crystal & symmetry & case & theory & remark & result & experiment \\
\hline
rock-salt rubidium fluoride & Fm3̄m & at 3 gigapascals & PET-OMAD-S (machine-learned potential) & without LO-TO splitting & highest zone-center phonon frequency 183 cm⁻¹ & RbF (Fm-3m) at ambient pressure: highest zone-centre phonon = 156 cm⁻¹ (far-infrared reflection) \\
rhombohedral indium aluminum arsenide (InAl₃As₄) & R3m & - & PET-OMAD-S (machine-learned potential) & - & shear modulus (Hill average) 31.70 GPa; Young's modulus (Hill average) 81.52 GPa; elastic constant C11 111.6 GPa; elastic constant C12 42.49 GPa; elastic constant C13 34.85 GPa; elastic constant C33 123.2 GPa & - \\
cubic barium stannate & Pm3̄m & at 10 gigapascals & PBEsol & - & bulk modulus 199 GPa & BaSnO3 (cubic, Pm-3m) at ambient pressure: bulk modulus = 146 GPa (ceramic) \\
β-cristobalite silica & I4̄2d & (001) plane strained biaxially by -1% & Vashishta (force field) & - & energy relative to the unstrained cell 0.377 meV/atom; mean in-plane stress, positive in tension -0.428 GPa & - \\
tetragonal barium iridium phosphide (BaIr₂P₂) & I4/mmm & - & LDA & - & volume 19.1 Å³ per atom & volume = 19.58 Å³/atom (diffraction) \\
wurtzite GaN & P63mc & -2.25% biaxial strain in the (0001) plane, other dimensions held & LDA & - & calculated smallest direct gap 2.372 eV & unstrained GaN (wurtzite, P63mc): band gap = 3.44 eV (300 K) \\
orthorhombic Mo-Pt compound MoPt & Pmma & - & PBEsol & - & volume 14.9 Å³ per atom & - \\
hexagonal niobium carbide (NbC) & P6̄m2 & - & PBEsol & - & volume 11.3 Å³ per atom & NbC (Fm-3m): volume = 11.16 Å³/atom (diffraction) \\